When PdNi2 [P-3m1] (+2% uniaxial strain along [0001]) is calculated with DFT (PBE), the net magnetization is 0.54 μB per atom.
We ran DFT (PBE) on MnPtGe [P6_3/mmc] and found that its net magnetization is 1.20 μB per atom. Measurements on MnPtGe (P-62c) find a saturation moment per atom of 1.1 μB (powder, 1.8 K, SQUID magnetometry).
We ran r2SCAN meta-GGA on Li2Ni2B2O7 [P-31c] and found that its net magnetization is 0.00 μB per atom.
We ran DFT (PBEsol) on CuIn2SnO6 [P-6m2] and found that its net magnetization is 0.10 μB per atom.
We ran PBE+U on Li2Ni2SeO6 [C2/m] and found that its net magnetization is 0.00 μB per atom.
We ran DFT (PBEsol) on CoNiCuAl [F-43m] (remark: not the ground state) and found that its net magnetization is 0.25 μB per atom.
We ran PBE+U on La3Cr5SiO14 [P3] and found that its net magnetization is 0.65 μB per atom.
When LiScFe2O4 [P4/mmm] is calculated with WC, the net magnetization is 0.69 μB per atom.
We ran DFT (PBE) on MnFePtAl [F-43m] and found that its net magnetization is 1.01 μB per atom.
When a free-standing 2D crystal of CoNiBr4 is calculated with HSE03, the net magnetization is 0.83 μB per atom.
When copper iron selenide [P-42m] (-1.5% biaxial strain in the (001) plane) is calculated with DFT (PBEsol), the net magnetization is 0.00 μB per atom.
We ran DFT-LDA on MnPtNi6 [P4/mmm] and found that its net magnetization is 0.64 μB per atom.